First-principles data

formula & symmetry & case & measured & method & remark & result \\
\hline
rhombohedral Y$_2$SbTe & R3m & - & - & DFT-PBEsol & - & density of states N(E) averaged over approximately E$_F$ ± 0.2 eV 0.607 states/eV per atom; mean Fermi speed 3.526 10⁵ m/s; polycrystalline shear modulus in the Voigt-Reuss-Hill approximation 35.21 GPa; Hill Young's modulus E$_H$ 89.39 GPa; single-crystal elastic constant C11 97.53 GPa; single-crystal elastic constant C12 39.03 GPa \\
MoPt2 & I4/mmm & - & - & DFT (LDA) & doubtful: the average over energy may be far from the value at the Fermi level itself, and can even change the other way & density of states N(E) averaged over approximately E$_F$ ± 0.2 eV 0.761 states/eV per atom \\
rhombohedral CoNi$_3$ & R-3m & +1.6% equibiaxial strain in (0001) & unstrained CoNi3 (alloy, Fm-3m): ordered moment 1.9 μB (for Co, neutron diffuse scattering) & DFT-HSE06 & - & density of states N(E) averaged over approximately E$_F$ ± 0.2 eV 0.406 states/eV per atom; electron spin polarization in an energy window around E$_F$ -44.37 %; largest single-site spin moment (m$_{max}$) 2.015 μB; strain energy per atom 17.17 meV per atom; average in-plane stress (σ$_{xx}$ + σ$_{yy}$)/2 (tensile > 0) -3.397 GPa \\
hexagonal Hf$_3$CN$_2$ & P-62m & - & - & r²SCAN+D3(BJ)-ATM & - & density of states N(E) averaged over approximately E$_F$ ± 0.2 eV 0.633 states/eV per atom \\
tetragonal ZnPt$_2$Ga & I4/mmm & - & - & mBEEF & - & density of states N(E) averaged over approximately E$_F$ ± 0.2 eV 0.198 states/eV per atom; mean Fermi speed 11.88 10⁵ m/s \\
Sc2AgGa3 & Pmm2 & at 16 GPa & - & DFT-PBEsol & - & density of states N(E) averaged over approximately E$_F$ ± 0.2 eV 0.536 states/eV per atom \\
orthorhombic Zr$_2$PdSi$_2$ & Immm & - & - & DFT-PBEsol & - & density of states N(E) averaged over approximately E$_F$ ± 0.2 eV 0.626 states/eV per atom; polycrystalline shear modulus in the Voigt-Reuss-Hill approximation 98.75 GPa; Hill Young's modulus E$_H$ 246.9 GPa; Drude plasma energy ħω_p averaged over directions 4.065 eV; orientationally averaged ρλ figure of merit 13.34 10⁻¹⁶ Ω m²; Poisson's ratio (Hill) 0.250 \\
orthorhombic MoCo & Pmma & - & - & HSEsol & - & density of states N(E) averaged over approximately E$_F$ ± 0.2 eV 0.617 states/eV per atom; mean Fermi speed 5.493 10⁵ m/s \\
Zr2Ti2GeSi & P4mm & +2% biaxial strain in the (001) plane, other dimensions held & - & LAK & - & density of states N(E) averaged over approximately E$_F$ ± 0.2 eV 0.831 states/eV per atom; strain energy per atom 14.16 meV per atom; average in-plane stress (σ$_{xx}$ + σ$_{yy}$)/2 (tensile > 0) 5.760 GPa \\
GeP & R-3m & - & - & DFT (LDA) & - & density of states N(E) averaged over approximately E$_F$ ± 0.2 eV 0.076 states/eV per atom \\
rhombohedral BaPdZn$_2$ & R-3m & - & - & DFT-HSE06 & - & density of states N(E) averaged over approximately E$_F$ ± 0.2 eV 0.522 states/eV per atom; mean Fermi speed 5.820 10⁵ m/s; polycrystalline shear modulus in the Voigt-Reuss-Hill approximation 14.35 GPa; Hill Young's modulus E$_H$ 39.08 GPa; single-crystal elastic constant C11 96.65 GPa; single-crystal elastic constant C12 48.80 GPa \\
hexagonal MoNiGe & P-6m2 & - & - & DFT-r2SCAN & - & density of states N(E) averaged over approximately E$_F$ ± 0.2 eV 1.031 states/eV per atom; mean Fermi speed 2.514 10⁵ m/s \\
rhombohedral Hf$_2$CS & R-3m & - & - & PBEsol+SOC & - & density of states N(E) averaged over approximately E$_F$ ± 0.2 eV 0.319 states/eV per atom; mean Fermi speed 4.063 10⁵ m/s \\
cubic ScZrAl$_4$ & F-43m & - & - & DFT-r2SCAN & - & density of states N(E) averaged over approximately E$_F$ ± 0.2 eV 0.362 states/eV per atom \\
TiTaHfRu3 & P3m1 & on the lattice of TiTaNbRu3 & - & r²SCAN+SOC & - & density of states N(E) averaged over approximately E$_F$ ± 0.2 eV 0.538 states/eV per atom \\
rock-salt BP & - & - & - & optB88-vdW & - & density of states N(E) averaged over approximately E$_F$ ± 0.2 eV 0.383 states/eV per atom; mean Fermi speed 11.05 10⁵ m/s \\
SnSi4C3Ge2 & Cm & - & - & HLE17 & - & density of states N(E) averaged over approximately E$_F$ ± 0.2 eV 0.052 states/eV per atom \\
W2MnCr3 & Amm2 & - & - & DFT-HSE06 & - & density of states N(E) averaged over approximately E$_F$ ± 0.2 eV 0.554 states/eV per atom \\
tetragonal BaAuAlGe$_2$ & I4mm & - & - & HSEsol+SOC & - & density of states N(E) averaged over approximately E$_F$ ± 0.2 eV 0.291 states/eV per atom \\
L12 Fe$_3$Ge & - & - & ordered moment 2.2 μB (for Fe, magnetization and Mossbauer spectroscopy) & mBEEF & - & density of states N(E) averaged over approximately E$_F$ ± 0.2 eV 0.480 states/eV per atom; mean Fermi speed 4.636 10⁵ m/s; electron spin polarization in an energy window around E$_F$ 8.39 %; largest single-site spin moment (m$_{max}$) 2.598 μB \\
rhombohedral AuNiO$_2$ & R-3m & - & - & DFT-PBEsol & - & density of states N(E) averaged over approximately E$_F$ ± 0.2 eV 0.535 states/eV per atom; mean Fermi speed 2.830 10⁵ m/s; electron spin polarization in an energy window around E$_F$ 61.91 %; largest single-site spin moment (m$_{max}$) 0.704 μB \\
rhombohedral VTi$_2$Se$_6$ & R-3 & - & - & r²SCAN+D3(BJ) & - & density of states N(E) averaged over approximately E$_F$ ± 0.2 eV 0.417 states/eV per atom; electron spin polarization in an energy window around E$_F$ 69.98 %; largest single-site spin moment (m$_{max}$) 1.406 μB \\
orthorhombic W$_3$Mo & Ama2 & - & - & HISS+SOC & doubtful & density of states N(E) averaged over approximately E$_F$ ± 0.2 eV 0.201 states/eV per atom \\
hexagonal YPd$_2$Al & P6$_3$/mmc & at a pressure of 12 GPa & - & r²SCAN+SOC & - & density of states N(E) averaged over approximately E$_F$ ± 0.2 eV 0.515 states/eV per atom \\
orthorhombic CaNiGa$_2$ & Cmcm & - & - & WC & - & density of states N(E) averaged over approximately E$_F$ ± 0.2 eV 0.458 states/eV per atom \\
V5Mg & Cmmm & on the lattice of V5Al & - & DFT-PBEsol & - & density of states N(E) averaged over approximately E$_F$ ± 0.2 eV 1.086 states/eV per atom \\
TiTa2Nb3 & P4/mmm & -1.5% uniaxial strain along [110] & - & DFT-PBEsol & - & density of states N(E) averaged over approximately E$_F$ ± 0.2 eV 1.619 states/eV per atom; strain energy per atom 1.128 meV per atom; uniaxial stress (tension positive) -1.593 GPa \\
hexagonal CuAl$_6$Si$_2$ & P-62m & - & - & DFT-HSE06 & - & density of states N(E) averaged over approximately E$_F$ ± 0.2 eV 0.319 states/eV per atom \\
Co3PtN & Pm-3m & - & - & DFT-PBEsol & - & density of states N(E) averaged over approximately E$_F$ ± 0.2 eV 1.022 states/eV per atom; electron spin polarization in an energy window around E$_F$ -63.70 %; largest single-site spin moment (m$_{max}$) 1.484 μB \\
tetragonal Ni$_3$Zn & P4/mmm & - & - & SCAN & - & density of states N(E) averaged over approximately E$_F$ ± 0.2 eV 0.838 states/eV per atom; mean Fermi speed 3.257 10⁵ m/s; electron spin polarization in an energy window around E$_F$ -61.34 %; largest single-site spin moment (m$_{max}$) 0.846 μB \\
NbTiCN & P-6m2 & - & - & WC & - & density of states N(E) averaged over approximately E$_F$ ± 0.2 eV 0.469 states/eV per atom \\
WC-type ZrSe & - & - & - & DFT-r2SCAN & - & density of states N(E) averaged over approximately E$_F$ ± 0.2 eV 0.093 states/eV per atom \\